Simulation summary

tetragonal SrHfO3 in I4/mcm; DFT-PBEsol; V/N: 13.5 Å3/atom
Zr₃Cl₄F₂, nanosheet, in-plane uniaxial ε = -0.75%, ⊥ shortest lattice translation; HSE06@PBE; calculated smallest valence-to-conduction band gap at the same k-point: 1.884 eV
Mg₃ZnCd₂S₃Se₃ in #8, -1.5% [010] uniaxial strain; DFT-PBE; electron effective mass: 0.17 m₀
CaMgFeH₆ in #216, (110) in-plane biaxial strain of -0.75%; DFT-PBEsol; V/N: 8.1 Å3/atom
rock-salt YN in Fm-3m, -1.6% biaxial strain in the (001) plane; PBE0; calculated smallest valence-to-conduction band gap at the same k-point: 2.197 eV; vs observed: unstrained YN (Fm-3m): smallest direct gap = 1.45 eV (powder, optical absorption edge)
SrPbZr₂O₆ in #38; DFT-PBEsol; electron effective mass: 0.71 m₀
PbZnSTe in #160; HSE03; calculated band gap: 1.19 eV
ordered Cd₀.₅Zn₀.₅Te in #26; PET-MAD-S 1.6 (machine-learned potential); bulk modulus K: 42 GPa
PbAl₂ZrO₆ in #123; SevenNet-0+D3(BJ) (machine-learned potential); arithmetic mean of the Voigt and Reuss shear moduli: 104.2 GPa; Young's modulus (Voigt–Reuss–Hill average): 268.2 GPa; elastic tensor component C11: 332.2 GPa; elastic tensor component C12: 170.0 GPa; elastic tensor component C13: 136.3 GPa; elastic tensor component C33: 337.6 GPa
ScBi2FeO6 in R3, +2% biaxial strain in the (0001) plane; DFT-PBEsol; V/N: 13.2 Å3/atom
hcp lanthanum in #194, (0001) biaxial strain, ε∥ = +1.6%, ε⊥ = 0; TPSS; density of electronic states g(E) within roughly 0.2 eV on either side of the Fermi level: 2.028 states/eV per atom
InGaPAs in P3m1, +3% biaxial strain in the (0001) plane; DFT-PBE; a-axis lattice constant: 4.248 Å; c-axis length: 13.48 Å; crystallographic density Dx: 4.579 g/cm3; nearest-neighbor distance averaged over all atoms: 2.519 Å; minimum first-shell distance around In: 2.580 Å; maximum first-shell bond length around indium: 2.685 Å
ordered Sc₀.₇₅Ga₀.₂₅N in #166, (0001) in-plane biaxial strain of -3.6%; MACE-MPA-0+D3(BJ) (machine-learned potential); ΔE vs. the undeformed cell: 48.87 meV per atom; half-trace of the in-plane stress tensor (compression negative): -21.58 GPa
Co3NiSi8 in Pmmm; WC; calculated band gap: 0.00 eV
Ti₃Se₄Te₂ in #164; rev-vdW-DF2; crystallographic density Dx: 5.709 g/cm3; nearest-neighbor distance averaged over all atoms: 2.622 Å; a-axis lattice constant: 3.591 Å; c-axis length: 18.62 Å; average nearest-neighbor distance at the 6-coordinate Ti site: 2.623 Å
Sc₂GaAlO₆ in #146; DFT-r2SCAN; V/N: 10.2 Å3/atom
LaLiOS in #129; DFT-PBEsol; crystallographic density Dx: 4.717 g/cm3; nearest-neighbor distance averaged over all atoms: 2.390 Å; a-axis lattice constant: 3.977 Å; c-axis length: 8.631 Å; average nearest-neighbor distance at the 8-coordinate Li site: 2.623 Å
WRu₄Ir in #38, -3.6% [100] uniaxial strain; WC; density of electronic states g(E) within roughly 0.2 eV on either side of the Fermi level: 0.800 states/eV per atom
V₂MoNiSi₂ in #160; DFT-PBEsol; V/N: 13.7 Å3/atom
ordered W₀.₅Mo₀.₅S₂, nanosheet, +2% in-plane biaxial strain; PET-OMAD-S (machine-learned potential); ΔE vs. the undeformed cell: 12.10 meV per atom; mean in-plane 2D stress (positive = tensile): 3.256 N/m
TiTaNbC3 in P3m1, on the lattice of VTaNbC3; TPSS; density of electronic states g(E) within roughly 0.2 eV on either side of the Fermi level: 0.312 states/eV per atom
rock-salt gallium nitride in #225; PET-OMAD-S (machine-learned potential); ΔHf: -0.18 eV per atom; vs observed: GaN (P63mc): formation enthalpy = -0.817 eV/atom (N2 equilibrium pressure)
FeNiB2 in I-4m2, -4.5% biaxial strain in the (110) plane; MACE-MPA-0 (machine-learned potential); V/N: 7.4 Å3/atom
hexagonal cadmium telluride in #186, +1% [11̄00] uniaxial strain; DFT-PBEsol; ΔE vs. the undeformed cell: 0.387 meV per atom; longitudinal stress in uniaxial tension (+) or compression (−): 0.406 GPa
RuRhCo₂ in #156; DFT-PBE; magnetic moment per atom: 0.75 μB per atom
AlTaO₄ (aluminum tantalate) in #115, at 1.5 gigapascals; MACE-MPA-0 (machine-learned potential); V/N: 10.1 Å3/atom; vs observed: AlTaO4 (C2/m) at ambient pressure: volume = 11.73 Å³/atom (diffraction)
FePtNi in #44; BLYP; V/N: 13.6 Å3/atom
Ru₂CoAl₃ in #47; DFT-PBE; bulk modulus K: 194 GPa
Ti4V2Ag3O13 in C2/m; PBE+U; maximum local spin moment: 1.500 μ_B
Fe₈PtNi₃ in #164; EAM (force field); minimum optical phonon frequency ω_min at the Γ point (imaginary modes negative): 24.33 cm-1
CuAl3 in P4/mmm; EAM (force field); arithmetic mean of the Voigt and Reuss shear moduli: 61.05 GPa; Young's modulus (Voigt–Reuss–Hill average): 161.3 GPa; total energy with respect to the Cmmm structure: -41.77 meV per atom; Poisson's ratio (Hill): 0.321; aggregate compressional wave velocity VP: 7.367 km s⁻¹; aggregate shear-wave velocity VS: 3.782 km s⁻¹
ordered Cd₀.₂₅Zn₀.₇₅O in #6, (001) in-plane biaxial strain of -1.5%; DFT-r2SCAN; harmonic average of the effective mass of holes over crystal directions: 0.425 m₀